DFT results

Crystal & Space group & Method & Remark & Result & expt. \\
\hline
PbAlO(BO3) & Pnma & r2SCAN+D4 & - & effective isotropic shear modulus μ 55.1 GPa; isotropic modulus of elasticity E 137 GPa; Poisson's ratio of a randomly oriented polycrystal 0.248; c$_{11}$ 92.8 GPa; c$_{12}$ 39.1 GPa; c$_{13}$ 90.2 GPa & - \\
pyrite FeS$_2$ & - & OFR2 & - & effective isotropic shear modulus μ 143 GPa; isotropic modulus of elasticity E 334 GPa; Poisson's ratio of a randomly oriented polycrystal 0.164; c$_{11}$ 419 GPa; c$_{12}$ 39.1 GPa; c$_{13}$ 39.1 GPa & shear modulus = 125.7 GPa (pyrite, 298 K, isotropic average), Young's modulus = 286.8 GPa (pyrite, 298 K, average value), Poisson's ratio = 0.15 (pyrite), C11 = 381.8 GPa (pyrite, single crystal, 298 K), C12 = 32 GPa (single crystal, x-ray thermal diffuse scattering) \\
CuAs2O4 & P42/mbc & MS2 & - & effective isotropic shear modulus μ 14.6 GPa; isotropic modulus of elasticity E 37.3 GPa; Poisson's ratio of a randomly oriented polycrystal 0.277; c$_{11}$ 26.6 GPa; c$_{12}$ 19.2 GPa; c$_{13}$ 13.9 GPa & - \\
TiFe$_2$O$_4$ & Imma, no. 74 & AM05 & - & effective isotropic shear modulus μ 46.9 GPa; isotropic modulus of elasticity E 129 GPa; Poisson's ratio of a randomly oriented polycrystal 0.375 & - \\
GdLiF$_4$ & I4$_1$/a, no. 88 & r2SCAN+rVV10 & - & effective isotropic shear modulus μ 31.1 GPa; isotropic modulus of elasticity E 83.4 GPa; Poisson's ratio of a randomly oriented polycrystal 0.341; c$_{11}$ 120 GPa; c$_{12}$ 60.1 GPa; c$_{13}$ 67.9 GPa & - \\
Pb$_2$KCl$_5$ & P2$_1$/c, no. 14 & r2SCANh & it relaxed far from the starting structure & effective isotropic shear modulus μ 12.2 GPa; isotropic modulus of elasticity E 31.5 GPa; Poisson's ratio of a randomly oriented polycrystal 0.286; c$_{11}$ 44.7 GPa; c$_{12}$ 17.7 GPa; c$_{13}$ 20.4 GPa & shear modulus = 14.3 GPa (monoclinic, G66 component), Young's modulus = 24.9 GPa (E2, approximate) \\
Be3Mn4Si3O12S & P-43n & PBE+U & - & effective isotropic shear modulus μ 45.7 GPa; isotropic modulus of elasticity E 120 GPa; Poisson's ratio of a randomly oriented polycrystal 0.318; c$_{11}$ 160 GPa; c$_{12}$ 85.5 GPa; c$_{13}$ 85.5 GPa & - \\
sillenite Bi$_{12}$SiO$_{20}$ & - & DFT-LDA & - & effective isotropic shear modulus μ 38.0 GPa; isotropic modulus of elasticity E 96.8 GPa; Poisson's ratio of a randomly oriented polycrystal 0.276; c$_{11}$ 145 GPa; c$_{12}$ 35.7 GPa; c$_{13}$ 35.7 GPa & shear modulus = 33 GPa, Young's modulus = 84 GPa, Poisson's ratio = 0.28, C11 = 129.8 GPa, C12 = 29.7 GPa (cubic, single crystal, 298 K) \\
HoPO$_4$ & I4$_1$/amd, no. 141 & r2SCAN meta-GGA & - & effective isotropic shear modulus μ 68.8 GPa; isotropic modulus of elasticity E 180 GPa; Poisson's ratio of a randomly oriented polycrystal 0.309; c$_{11}$ 290 GPa; c$_{12}$ 33.0 GPa; c$_{13}$ 106 GPa & Young's modulus = 170 GPa (polycrystal, 98% dense), Poisson's ratio = 0.299 (polycrystal, 98% dense) \\
Nb4AlC3 & P63/mmc & vdW-DF2 & - & effective isotropic shear modulus μ 127 GPa; isotropic modulus of elasticity E 312 GPa; Poisson's ratio of a randomly oriented polycrystal 0.225; c$_{11}$ 366 GPa; c$_{12}$ 107 GPa; c$_{13}$ 115 GPa & shear modulus = 127 GPa (413 MAX phase), Young's modulus = 306 GPa (413 MAX phase), Poisson's ratio = 0.2 (413 MAX phase) \\
hcp Zn & P63/mmc & revPBE+D3 & - & effective isotropic shear modulus μ 51.1 GPa; isotropic modulus of elasticity E 129 GPa; Poisson's ratio of a randomly oriented polycrystal 0.262; c$_{11}$ 204 GPa; c$_{12}$ 53.6 GPa; c$_{13}$ 67.6 GPa & shear modulus = 36 GPa (hcp, commercial purity), Young's modulus = 104.5 GPa (298 K, commercial purity), Poisson's ratio = 0.25 (rolled), C11 = 161 GPa (hexagonal, single crystal, 298 K, adiabatic), C12 = 34.2 GPa (hcp, single crystal, 298 K), C13 = 53 GPa (single crystal, 300 K) \\
alpha-Co & P6$_3$/mmc, no. 194 & vdW-DF3-opt2 & - & effective isotropic shear modulus μ 114 GPa; isotropic modulus of elasticity E 294 GPa; Poisson's ratio of a randomly oriented polycrystal 0.289; c$_{11}$ 392 GPa; c$_{12}$ 182 GPa; c$_{13}$ 126 GPa & shear modulus = 76.5 GPa, Young's modulus = 211 GPa (in tension), Poisson's ratio = 0.32 (α (hexagonal)), C11 = 306 GPa (single crystal, ultrasound), C12 = 165 GPa (hcp), C13 = 103 GPa (hexagonal, single crystal, 298 K, adiabatic) \\